{"compound": "Ca1 La1 Ru2 Sn2", "space_group": "P4mm", "system": "+4.5% (001) biaxial strain", "method": "r2SCAN", "a [angstrom]": 4.798, "length of lattice vector c [angstrom]": 6.801, "calculated density [g cm⁻³]": 6.559, "average nearest-neighbor distance [angstrom]": 2.871, "shortest center-to-vertex distance in the Ru coordination polyhedron [angstrom]": 2.749, "maximum first-shell bond length around ruthenium [angstrom]": 2.750}
{"compound": "Cs1 H2 Na1 Pd1", "space_group": "I4mm", "system": "+1.5% (001) biaxial strain", "method": "r2SCAN", "a [angstrom]": 3.998, "length of lattice vector c [angstrom]": 14.41, "calculated density [g cm⁻³]": 3.812, "average nearest-neighbor distance [angstrom]": 2.172, "shortest center-to-vertex distance in the H coordination polyhedron [angstrom]": 1.659, "maximum first-shell bond length around hydrogen [angstrom]": 1.686}
{"compound": "In2 Ti3 V1", "space_group": "P4/mmm", "system": "at 10 gigapascals", "method": "r2SCAN", "a [angstrom]": 3.141, "length of lattice vector c [angstrom]": 9.979, "calculated density [g cm⁻³]": 7.153, "average nearest-neighbor distance [angstrom]": 2.737, "V-site bond length averaged over the 8 nearest neighbours [angstrom]": 2.613}
{"compound": "Ge2 Pt2 S1 Te1", "space_group": "P21", "method": "r2SCAN", "a [angstrom]": 6.112, "unit-cell parameter b [angstrom]": 6.127, "length of lattice vector c [angstrom]": 6.121, "calculated density [g cm⁻³]": 10.07, "average nearest-neighbor distance [angstrom]": 2.467, "β (conventional cell) [degrees]": 91.49}
{"compound": "Cu2 Sn1 Te3", "space_group": "Imm2", "system": "+1% (010) biaxial strain", "method": "r2SCAN", "a [angstrom]": 4.406, "unit-cell parameter b [angstrom]": 12.89, "length of lattice vector c [angstrom]": 6.142, "calculated density [g cm⁻³]": 5.982, "average nearest-neighbor distance [angstrom]": 2.620, "shortest center-to-vertex distance in the Cu coordination polyhedron [angstrom]": 2.584, "expt.": "Cu2 Sn1 Te3 (Imm2): a = 4.274, b = 12.833 Å (powder XRD, on the paper's own axes); unstrained Cu2 Sn1 Te3 (phase not stated): density 6.31 g/cm³ (X-ray)"}
{"compound": "K2 Na1 Nb1 O4", "space_group": "I-4", "method": "PBEsol", "a [angstrom]": 5.717, "length of lattice vector c [angstrom]": 9.268, "calculated density [g cm⁻³]": 2.829, "average nearest-neighbor distance [angstrom]": 2.112}
{"compound": "Cd2 Ge1 P4 Sn1", "space_group": "I-4", "method": "HSE06", "a [angstrom]": 5.845, "length of lattice vector c [angstrom]": 11.23, "calculated density [g cm⁻³]": 4.676, "average nearest-neighbor distance [angstrom]": 2.420, "shortest center-to-vertex distance in the Sn coordination polyhedron [angstrom]": 2.515, "maximum first-shell bond length around tin [angstrom]": 2.515}
{"compound": "silver tetrathiophosphate (Ag3PS4)", "space_group": "Pmn21", "system": "-1% (100) biaxial strain", "method": "r2SCAN", "a [angstrom]": 7.718, "unit-cell parameter b [angstrom]": 6.840, "length of lattice vector c [angstrom]": 6.445, "calculated density [g cm⁻³]": 4.713, "average nearest-neighbor distance [angstrom]": 2.229, "shortest center-to-vertex distance in the S coordination polyhedron [angstrom]": 2.046, "expt.": "Ag3PS4 (Pmn21): a = 7.647, b = 6.858, c = 6.506 Å (diffraction, on the paper's own axes)"}
{"compound": "Mn2 S6 Ti1", "space_group": "P-3m1", "method": "r²SCAN+rVV10", "a [angstrom]": 3.378, "length of lattice vector c [angstrom]": 16.92, "calculated density [g cm⁻³]": 3.476, "average nearest-neighbor distance [angstrom]": 2.366}
{"compound": "Cu1 In1 O3 S1 Sr2", "space_group": "P4/nmm", "system": "+1.6% (001) biaxial strain", "method": "HSE06", "a [angstrom]": 4.157, "length of lattice vector c [angstrom]": 15.31, "calculated density [g cm⁻³]": 5.442, "average nearest-neighbor distance [angstrom]": 2.272, "shortest center-to-vertex distance in the In coordination polyhedron [angstrom]": 2.076, "maximum first-shell bond length around indium [angstrom]": 2.107, "expt.": "unstrained Cu1 In1 O3 S1 Sr2 (P4/nmm): a = 4.092 Å (powder XRD)"}
{"compound": "As1 Ru1 Ta1", "space_group": "F-43m", "method": "r2SCAN", "a [angstrom]": 5.934, "calculated density [g cm⁻³]": 11.35, "average nearest-neighbor distance [angstrom]": 2.570}
{"compound": "CaScAu2Ga2", "space_group": "P-3m1", "method": "r2SCAN", "a [angstrom]": 4.473, "length of lattice vector c [angstrom]": 6.968, "calculated density [g cm⁻³]": 8.505, "average nearest-neighbor distance [angstrom]": 2.761, "shortest center-to-vertex distance in the Sc coordination polyhedron [angstrom]": 2.960, "maximum first-shell bond length around scandium [angstrom]": 2.971}